First-principles data

We ran RS-DDH on monoclinic Rb2KTlBr4 (P2/m, no. 10) and found that its computed smallest direct gap is 6.005 eV. When trigonal SrNiSeO6 (P312, no. 149) is calculated with HSE06, the computed smallest direct gap is 3.119 eV. When Na2PtSe2 (Cmc21) (-1.2% uniaxial strain along [010]) is calculated with PBEsol, the computed smallest direct gap is 1.305 eV. In experiments on GaP (F-43m), the smallest direct gap is 2.78 eV (298 K, at zone centre). When GaP (P42/mnm) is calculated with HSE06, the computed smallest direct gap is 2.121 eV. When orthorhombic InAlPAs (Pmm2, no. 25) (+1.5% uniaxial deformation along [001]) is calculated with GW (G0W0@HSE06), the computed smallest direct gap is 1.851 eV. When tetragonal ZnIn2SiN4 (I-42m, no. 121) (same cell size and shape as ZnIn2GeN4) is calculated with r2SCAN, the computed smallest direct gap is 1.258 eV. When K2NiF4-type Ca2SiO4 (I4/mmm) is calculated with vdW-DF3-opt1, the computed smallest direct gap is 5.103 eV. As measured, InGaZnO4 (R-3m) has a band gap of 3.27 eV (powder, optical gap). When rhombohedral InGaZnO4 (IGZO) (R3m, no. 160) is calculated with r2SCAN0, the computed smallest direct gap is 4.017 eV.